First-principles data

Ge₂Si₃C₃ (space group Pm), In substituting for Ge (In_Ge) (site 2 of 2), 1 in 8 / DFT-r2SCAN / substitution energy E_sub -0.27 eV
MgGa₂S₂Te₂ (space group P1) / MACE-MPA-0 (machine-learned potential) / formation enthalpy -0.68 eV atom⁻¹
Al₅P₂Sb₃ (space group I4̄m2) / mBEEF / m_h* (harmonic average over directions) 0.266 m_0
WMo₂VS₈ (space group P3m1), Br substituting for S (Br_S) (site 4 of 8), 1 in 24 / r2SCAN+D3(BJ) / density of states N(E) averaged over approximately E_F ± 0.4 eV 0.124 states/eV per atom / degree of spin polarisation around E_F -55.25 % / total spin magnetic moment of the cell 1.738 Bohr magnetons / highest spin magnetic moment among all atomic sites 0.574 Bohr magnetons
YCuP, (11-20) film, about 8 Å thick (on the ordered crystal's own axes), with Co for the outermost Cu / DFT-HSE06 / theoretical VBM–CBM gap 0.00 eV
YAgSnPbS₄ (space group P2/m) / DFT-r2SCAN / atomic volume 23.6 Å3/atom
β-V₂O₅, Ni substituting for vanadium (Ni_V) (4-fold site), 1 in 8 / r2SCAN+D3(BJ) / total spin magnetic moment of the cell 1 Bohr magnetons / highest spin magnetic moment among all atomic sites 0.746 Bohr magnetons
TlCdCrCl₆ (space group P312), neutral Cd-on-Cl antisite (Cd_Cl), 27-atom cell, from the pure elements / MACE-MPA-0 (machine-learned potential) / energy of formation 2.65 eV
BaCa₂Zn₂Ga₂ (space group R3̄m), (112̄0) slab, 6.8 Å film / DFT-PBEsol / surface energy per unit area 0.84 J/m²
TaMo₂S₆, neutral missing S atom (v_S) (next to 2 Mo and 1 Ta) in a sheet, 27-atom cell / DFT-r2SCAN / vacuum work function 5.70 eV
Cu₂CdGeSe₂Te₂ (space group C2), Ga substituting for Ge (Ga_Ge), 1 in 4 / DFT-r2SCAN / substitution energy E_sub -0.84 eV
MgCdZn2Si2O8 (space group Pm) / DFT-r2SCAN / CBM effective mass 0.34 m_0
InSbTe₃ (space group Pnma), sheet, 4 layers / HISS / CBM effective mass 0.29 m_0
SrMgPdSi₂ (space group I4̄m2) / DFT (LDA) / density of states N(E) averaged over approximately E_F ± 0.4 eV 0.353 states/eV per atom
zinc-blende ZnS (space group F4̄3m), Ta substituting for Zn (Ta_Zn), 1 in 27 / DFT-PBEsol (remark: doubtful) / substitution energy E_sub 3.39 eV
GaAl₅N₅P (space group R3), B substituting for Al (B_Al) (site 1 of 3), 1 in 10 / DFT-PBEsol / unit-cell edge length a 5.540 Å / cell length c 15.60 Å / average distance from the dopant site to its 3 nearest neighbors 1.669 Å / volume change per atom -3.661 %
MgMo₃S₄ (space group P1̄), Sc substituting for Mg (Sc_Mg), 1 in 4 / DFT-r2SCAN / total spin magnetic moment of the cell 1 Bohr magnetons / highest spin magnetic moment among all atomic sites 0.311 Bohr magnetons
L12 TiPd₃ (space group Pm3̄m), (311) slab, 7.0 Å film / DFT-r2SCAN / surface energy per unit area 2.03 J/m²
delta-Pd₂Al₃, Sn substituting for Pd (Sn_Pd), 1 in 18 / DFT-r2SCAN / substitution energy E_sub 3.12 eV
GdNbO₄ (space group I4₁/amd) / N12-SX / highest spin magnetic moment among all atomic sites 6.835 Bohr magnetons
Pb₃SSe₂ (space group C2/c) / DFT-HSE06 / theoretical E_g (direct) 0.857 eV
Mn₂Ga₅ (space group P4/mbm) / DFT-r2SCAN / atomic volume 14.9 Å3/atom [measured: volume = 15.19 Å³/atom (293 K, diffraction)]
RbLiRuF6 (space group P312), (11-20) surface, 7.9 Å film / DFT-PBEsol / surface energy per unit area 0.73 J/m²
HMnCl₃ (space group P1̄) / rVV10 (remark: not the ground state) / compression modulus 18 GPa